At the PBE level, ScAlO3 (R3c) shows a direction-averaged hole mass mh (harmonic mean) of 1.108 m0.

At the LDA level, GaAlN2 (Cm) shows a volume of 11 Å³/atom.

Experimentally, unstrained ZnS (8-layer polytype, P63mc) has a volume of 19.71 Å³/atom (diffraction). At the Stillinger-Weber (force field) level, 8H-zinc sulfide (-1% uniaxial deformation along [0001]) shows a volume of 20 Å³/atom.

According to PBE, AlMn2Sb (P21) has a DOS near EF (about ±0.2 eV) of 0.511 states/eV per atom, a spin polarization around the Fermi energy of -42.43 % and a highest spin moment of any atom of 2.346 μ_B.

According to PBEsol, SnPbAs2 (R3m) (remark: doubtful) has a lattice constant c of 17.91 angstrom.

Experimentally, TiCu (P4/nmm) at ambient pressure has a melting point of 1244 K (differential scanning calorimetry). According to PBEsol, gamma-TiCu (P4/nmm) (at 10 GPa) has a DOS near EF (about ±0.2 eV) of 0.563 states/eV per atom, an average Fermi velocity of 4.062 10⁵ m/s and a melting temperature Tm of 1362 K.

At the MACE-MPA-0 (machine-learned potential) level, Ti2ZnCaO6 (P4/mmm) shows a softest optical mode frequency at q = 0 (negative if unstable) of -158.9 1/cm.

According to PBEsol, HfSiO4 (hafnium silicate) (F-43m) ((111) in-plane biaxial strain of +2%, no out-of-plane cell relaxation) (remark: doubtful) has a direction-averaged hole mass mh (harmonic mean) of 1.828 m0.

At the PBEsol level, HAlO2 (Pa-3) (+0.8% uniaxial deformation along [001]) shows an electron effective mass m* of 0.36 m0.

According to PBEsol, VTaCN (R3m) has a formation enthalpy of -0.9 eV atom⁻¹.

According to PBE, Zn3SnS4 (P4/mmm) has a formation enthalpy of -0.4 eV atom⁻¹.

According to PET-OMat-S (machine-learned potential), beta-MoGe2 (I4/mmm) (+0.5% biaxial strain in the (001) plane) has an elastic strain energy of 0.871 meV per atom and an average in-plane stress (σxx + σyy)/2 (tensile > 0) of 1.811 GPa.

According to PBE, TaNb5N6 (P-6m2) (+1.2% biaxial strain in the (0001) plane) has a volume of 11 Å³/atom.

According to r²SCAN, Sn4GeSi3 (Pmm2) (+1.2% biaxial strain in the (010) plane) has a volume of 28 Å³/atom.

At the LDA level, Y2C3 (I-43d) (+2.25% biaxial strain in the (001) plane) shows a DOS near EF (about ±0.4 eV) of 0.358 states/eV per atom.

At the PBE level, PbSnO3 (lead metastannate) (P4mm) shows a formation enthalpy of -1.4 eV atom⁻¹.

According to SevenNet-0 (machine-learned potential), Hf2CaBaO6 (Pmm2) has a softest optical mode frequency at q = 0 (negative if unstable) of 73.57 1/cm.

According to PBE+U, double perovskite OsFeCa2O6 has a formation enthalpy of -2.4 eV atom⁻¹.

According to MACE-MPA-0 (machine-learned potential), SnGa4O8 (C2/m) (remark: without LO-TO splitting) has a highest optical phonon frequency at Γ of 708 1/cm.

Experimentally, unstrained Lu2O3 (I213) has a volume of 14.02 Å³/atom (diffraction). According to PET-MAD-S 1.6 (machine-learned potential), hexagonal lutetium oxide (+0.8% uniaxial deformation along [0001]) has a volume of 13 Å³/atom.

Experimentally, BaTiO3 (tetragonal perovskite) at ambient pressure has a band gap of 3.2 eV (approximate value). At the HSE06 level, orthorhombic barium titanate (at p = 10 GPa) shows a calculated bandgap energy of 3.3 eV.

According to PBEsol, YbSi (Cmcm) (-0.8% uniaxial deformation along [100]) has a softest optical mode frequency at q = 0 (negative if unstable) of 84.45 1/cm.

At the PET-OMAD-S+D3(BJ) (machine-learned potential) level, ZnGeN2 (zinc germanium nitride) (R3m) shows a K0 of 167 GPa.

According to PW91, Pt2CoCu9 (P4/mmm) has a DOS near EF (about ±0.4 eV) of 0.611 states/eV per atom, a spin polarization around the Fermi energy of -42.49 % and a highest spin moment of any atom of 1.549 μ_B.